Computed values

compound, space group, system, functional, remark, result, experiment
cubic ordered Zr0.75Ti0.25O2, #215, "biaxial ε∥ = +0.8%, (001) plane", HSEsol, -, calculated band gap 5.05 eV, -
LaCeIr2Ga6, Amm2, +1% biaxial strain in the (001) plane, PBEsol, without LO-TO splitting, highest zone-center phonon 258 cm⁻¹, -
tetragonal AlZn2Mo, #123, -, LDA, -, density of states within about 0.2 eV of the Fermi level 0.678 states/eV per atom; mean Fermi velocity 3.254 10⁵ m/s, -
In3GaP3Bi, Pmm2, -, LDA, -, density of states within about 0.2 eV of the Fermi level 0.058 states/eV per atom, -
HfCuGa2, P4/mmm, -, HSE06, -, elastic constant C13 77.14 GPa; elastic constant C33 213.7 GPa; elastic constant C44 84.38 GPa; Poisson's ratio (Hill average) 0.246; longitudinal speed of sound in a polycrystal 4.683 km/s; transverse speed of sound in a polycrystal 2.716 km/s, -
orthorhombic ordered Mg0.5Cd0.5Se, #26, -, HSE06, -, calculated smallest direct gap 2.550 eV, -
LiScPt, P21/m, -, r²SCAN+SOC, -, volume 16.9 Å³ per atom, -
delafossite CuLaO2, -, "ε_biax = +2.4% in the (0001) plane, all other strains zero", PBEsol+U, without LO-TO splitting, highest zone-center phonon 612 cm⁻¹, "unstrained CuLaO2 (3-layer polytype, R-3m): highest zone-centre phonon 652 cm⁻¹ (powder, Raman)"